DFT results

[MS-B86bl] Pd7BiAs2 (Fmmm): DOS within ~0.4 eV of EF = 0.445 states/eV per atom
[r2SCAN] Ti4Ag3 (I4/mmm): a = 2.900 Å, unit cell dimension c = 28.46 Å, crystallographic density Dx = 7.144 g/cm^3, mean nearest-neighbour (NN) spacing = 2.835 Å, minimum nearest-neighbour distance = 2.787 Å
[PBEsol] Hf7TiC8 (P4/mmm), neutral oxygen at an interstitial site (O_i), vs. pure elements, 32 atoms/cell: E_f = 0.72 eV
[r2SCAN+D3(BJ)] Sc2GaAlN4 (I-4), neutral aluminum vacancy (VAl), vs. pure elements, 32 atoms/cell (remark: doubtful: it includes the strain energy of another functional's geometry): E_f = 10.18 eV
[MACE-MPA-0 (machine-learned potential)] KPdH(100) slab (Cmcm), thickness t = 13.6 Å: specific surface energy = 0.31 J/m2
[PBEsol] CmO2 (Fm-3m) (remark: doubtful): DOS within ~0.4 eV of EF = 0.637 states/eV per atom, spin polarisation of the electronic states near the Fermi level = 100 %
[SCAN+rVV10] Ag3Cu (P-6m2), platinum replacing copper (PtCu), site fraction 1/9: DOS within ~0.4 eV of EF = 0.276 states/eV per atom
[r2SCAN] HfAs(001) slab (Cmcm), thickness t = 10.9 Å: work function = 3.09 eV
[optB86b-vdW] Mn4FeNi15 (P4/mmm), cobalt replacing nickel (CoNi) (site 4 of 6), doped with 6.67% cobalt: DOS within ~0.4 eV of EF = 1.086 states/eV per atom, spin polarisation of the electronic states near the Fermi level = 7.49 %, net spin magnetization integrated over the cell = 23.27 Bohr magnetons, maximum atom-resolved spin moment = 3.127 Bohr magnetons
[r2SCAN] Ta5Mo3(010) slab (C2/m), thickness t = 4.8 Å: specific surface energy = 3.25 J/m2
[PBEsol] Ru2IrSi3(110) slab (P4/mmm), thickness t = 10.4 Å: DOS within ~0.2 eV of EF = 0.292 states/eV per atom
[rMS-RPBEl] Li4OBr2(100) slab (I4/mmm), thickness t = 9.7 Å: electron affinity = 1.30 eV
[r2SCAN] ScHf2Pt2 (P4/mbm): a = 7.571 Å, unit cell dimension c = 3.400 Å
[MS1] Hf4TaSb4 (I4/m) (remark: doubtful: it includes the strain energy of another functional's geometry): formation energy = -0.42 eV/atom
[r2SCAN+SOC] RbKNaSb(10-10) slab (P-3m1), thickness t = 9.7 Å (remark: doubtful: it includes the strain energy of another functional's geometry): specific surface energy = 0.44 J/m2
[MACE-MPA-0+D3(BJ) (machine-learned potential)] TaNb3O10 (P1), neutral tantalum-on-niobium antisite defect (TaNb) (site 3 of 3), vs. pure elements, 28 atoms/cell: E_f = -1.10 eV
[r2SCAN] Mg2Cr2O7 (C2/m): cell volume per atom = 11.7 Å3/atom
[r2SCAN] α-MoB2 (P6/mmm), neutral carbon at an interstitial site (C_i), simulation box of 24 atoms: DOS within ~0.4 eV of EF = 0.332 states/eV per atom
[r2SCAN] PtNiCu2 (P4mm) (remark: doubtful): spin polarisation of the electronic states near the Fermi level = -46.36 %, Voigt–Reuss–Hill shear modulus = 64.96 GPa, E_VRH = 175.1 GPa, C11 = 301.6 GPa, C12 = 123.7 GPa, C13 = 175.2 GPa
[PBEsol] samarium silver silicide (SmAg2Si2) (Fmmm, orthorhombic), substitutional Sc on the Sm site, 1 in 6: a = 5.887 Å, b lattice parameter = 5.891 Å, unit cell dimension c = 10.54 Å, average distance from the impurity site to the 16 nearest atoms = 3.237 Å, relative change in mean atomic volume = -1.426 %
[PBEsol] α-LiGaO2: highest phonon frequency at q = 0 for the cell used in the calculation = 564.8 cm⁻¹
[SOGGA] W2SeTe3 (P-3m1), arsenic replacing selenium (AsSe), site fraction 1/8 (remark: doubtful: the moment doesn't fit the electron count, so bands are partly filled on this k-mesh): net spin magnetization integrated over the cell = 0.659 Bohr magnetons, maximum atom-resolved spin moment = 0.084 Bohr magnetons
[r2SCAN] In2Al3As3Sb2 (Imm2), phosphorus replacing antimony (PSb) (next to 4 Al), site fraction 1/10: substitutional energy = -0.79 eV
[EAM (force field)] PtNiCu6 (C2/m): cell volume per atom = 11.6 Å3/atom
[PET-OMat-S (machine-learned potential)] Zr6BSb2 (P-62m): bulk modulus = 115 GPa
[PBEsol] FeCoPd2P2 (P-4m2): bulk modulus = 212 GPa
[r2SCAN+rVV10] PdNi2 (P-3m1), (0001) surface, 12.4 Å film: total magnetic moment per atom = 0.63 μ_B/atom
[HSE06] Ca6Sn2NF (I4/mmm): theoretical maximum gap around the Fermi energy = 0.621 eV, theoretical ε(lowest unoccupied) − ε(highest occupied) = 0.621 eV
[HSE06] Cu2MnGeSe4 (I-42m): maximum atom-resolved spin moment = 4.516 Bohr magnetons
[GW (G0W0 from r2SCAN)] RbLaS2 (R-3m): theoretical energy gap = 3.83 eV [measured: RbLaS2 (R-3m): band gap = 3.84 eV (doped, band edge in photoluminescence excitation)]
[PBEsol] In3Se(10-10) slab (R-3m), thickness t = 6.8 Å: work function = 4.01 eV
[PBEsol] TbSeO3Cl (Pnma): maximum atom-resolved spin moment = 5.804 Bohr magnetons